Computed values

Pb4S3Se in R-3m; PBEsol; volume: 26.3 Å3/atom
orthorhombic SnGeO$_4$ in #65, -1% biaxial strain in the (001) plane; CHGNet 0.3.0 (machine-learned potential); volume: 11.0 Å3/atom
orthorhombic TiZrBa$_2$O$_6$ in #25, -0.75% biaxial strain in the (001) plane; MACE-MPA-0 (machine-learned potential); volume: 14.4 Å3/atom
monoclinic InS in #12, -0.5% biaxial strain in the (001) plane; r²SCAN+rVV10; volume: 23.5 Å3/atom [measured: unstrained InS (Pnnm): volume = 23.29 Å³/atom (diffraction)]
Pb2ZrTiO6 in Pmm2, -1% biaxial strain in the (010) plane; PET-OMAD-S+D3(BJ) (machine-learned potential); volume: 13.0 Å3/atom
In3GaN4 in P63mc, -1% biaxial strain in the (10-10) plane; LDA; volume: 13.8 Å3/atom
HfZrSe4 in P21/m, -2% uniaxial strain along [100]; SevenNet-l3i5 (machine-learned potential); volume: 23.2 Å3/atom
tetragonal NbTiCN in #123; SevenNet-l3i5 (machine-learned potential); volume: 10.7 Å3/atom
monoclinic Ge$_3$Sc$_2$Se$_3$Te$_3$ in #12, +1.6% uniaxial strain along [001]; PBE; volume: 26.4 Å3/atom
tetragonal Ni$_3$Co$_3$FePt in #99; EAM (force field); volume: 11.3 Å3/atom
orthorhombic Sn$_8$AuPd in #21; r2SCAN; volume: 24.8 Å3/atom
tetragonal PbZrBa$_2$O$_6$ in #123, -1.5% biaxial strain in the (001) plane; PBE; volume: 15.4 Å3/atom
orthorhombic MoW$_3$S$_8$ in #25; PBE+D3(BJ); volume: 17.4 Å3/atom
β-Ti; PBE; volume: 17.2 Å3/atom [measured: volume = 17.68 Å³/atom (298 K, diffraction)]
rhombohedral Bi$_2$STe$_2$ in #160; LDA; volume: 29.8 Å3/atom [measured: Bi2STe2 (R-3m): volume = 32.48 Å³/atom (diffraction)]
cubic Cr$_3$Ge in #223, +2% biaxial strain in the (001) plane; PBE; volume: 12.4 Å3/atom
monoclinic SnMg$_2$GeO$_6$ in #8, -1.5% biaxial strain in the (100) plane; PBEsol; volume: 11.7 Å3/atom
tetragonal Co$_6$PtFe in #123; SevenNet-l3i5 (machine-learned potential); volume: 11.6 Å3/atom
CaBi2 in Cmcm; BLYP; volume: 34.2 Å3/atom [measured: volume = 30.82 Å³/atom (diffraction)]
rhombohedral PbSb$_2$O$_6$ in #146; PBE+D3(BJ); volume: 14.7 Å3/atom [measured: PbSb2O6 (P-31m): volume = 14.54 Å³/atom (diffraction)]
ZrPtGe in P4/nmm; PET-MAD-S 1.6 (machine-learned potential); volume: 21.0 Å3/atom [measured: ZrPtGe (Pnma): volume = 16.91 Å³/atom (295 K, diffraction)]
cubic PtRb$_2$I$_6$; PBE; volume: 42.8 Å3/atom [measured: volume = 39.20 Å³/atom (diffraction)]
rhombohedral Al$_2$PSb in #160; PBE; volume: 25.2 Å3/atom
trigonal TaSi$_7$C$_8$ in #156; PBE; volume: 11.0 Å3/atom